| Formula | Space group | System | Theory | Remark | Result | experimental value |
|---|---|---|---|---|---|---|
| trigonal ordered Mg0.5Zn0.5O | P3m1, no. 156 | - | GGA-PBE | - | lattice parameter a 3.279 angstrom; lattice parameter c 10.54 angstrom; ρ_calc 4.119 g/cm^3; average nearest-neighbor distance 1.995 angstrom; minimum first-shell coordination distance d_min of O 1.984 angstrom; longest center-to-vertex distance in the O coordination polyhedron 2.011 angstrom | - |
| monoclinic ordered Hf0.5Ti0.5CrN2 | P2/m, no. 10 | - | LDA (VWN) | - | electronic density of states near the Fermi level (within about 0.2 eV) 0.301 states/eV per atom; spin polarisation near the Fermi level -45.75 %; maximum spin magnetic moment on a single atom 2.027 μB | - |
| rhombohedral BaO3Ti | - | - | GGA-PBEsol | - | atomic volume 13.0 Å³/atom | volume 12.83 Å³/atom (diffraction) |
| tetragonal GeMg2S4Zn | P4mm, no. 99 | strained +1.5% in shear between [100] and [001] | DFT-LDA | doubtful: the cells may differ in a second way, such as a distortion that only some of them made, so their differences needn't come from the stated change | electronic density of states near the Fermi level (within about 0.2 eV) 0.050 states/eV per atom; energy relative to the unstrained structure 0.370 meV atom⁻¹ | - |
| monoclinic HfRuS8V2 | P2/m, no. 10 | - | r2SCAN meta-GGA | doubtful: it includes the strain energy of another functional's geometry | ΔHf -0.89 eV/atom | - |
| diamond cubic Si | Fd-3m, no. 227 | - | GW (G0W0@PBE) | - | theoretical smallest direct gap 3.171 eV | smallest direct gap 3.38 eV (298 K, approximate, transition at zone centre, electromodulation reflectance) |
| rhombohedral AsSbSe2Te | R3m, no. 160 | - | HSE06@PBE | doubtful: the k-points may have missed a band edge, or a crossing of bands | theoretical smallest direct gap 0.540 eV | - |
| hexagonal Se8W3Zr | P-6m2, no. 187 | - | r2SCAN meta-GGA | - | electronic density of states near the Fermi level (within about 0.4 eV) 0.146 states/eV per atom | - |